ordered GaP0.5As0.5 (#156), under biaxial strain of +2.4% in the (0001) plane; GFN1-xTB (tight binding) (remark: without LO-TO splitting); highest-frequency Γ mode without LO–TO splitting: 296 1/cm
Li2SiO3 (#36), under biaxial strain of -1.6% in the (100) plane; DFT-LDA; hole conductivity effective mass (directional harmonic mean): 2.187 m0; E_strain: 2.891 meV atom⁻¹; mean in-plane stress σ_∥ (positive = tensile): -2.699 GPa
NiGaAs (#216); SevenNet-0 (machine-learned potential); v_L (polycrystal): 4.025 km s⁻¹; transverse elastic wave velocity in the polycrystal: 1.015 km s⁻¹; Debye temperature (elastic): 137.2 K
Ru3Rh2NiAl6 (#71), under +4.5% shear between [001] and [100]; DFT (PBE); mean distance to the closest neighbouring atom: 2.566 Å; shortest center-to-vertex distance in the Rh coordination polyhedron: 2.576 Å; distance from Rh to its farthest first-shell neighbor: 2.590 Å
SrSnO3 (#74), P = 2.5 GPa; rigid-ion Morse (force field); cell volume per atom: 13 Å3/atom; vs measured: SrSnO3 (Pnma) at ambient pressure: volume 13.13 Å³/atom (diffraction)
Lu2ScIn9 (#164), under biaxial strain of -2.4% in the (11-20) plane; DFT (PBE) (remark: doubtful); E_strain: 8.838 meV atom⁻¹
BaFeCoAs2 (#119), under biaxial strain of -2% in the (001) plane; DFT (PBE); mean density of states in a window of roughly ±0.2 eV centred on E_F: 0.571 states/eV per atom; E_strain: 7.537 meV atom⁻¹; mean in-plane stress σ_∥ (positive = tensile): -3.011 GPa
TlBiOSe (#123); hybrid DFT (HSE06); theoretical band gap: 0.0 eV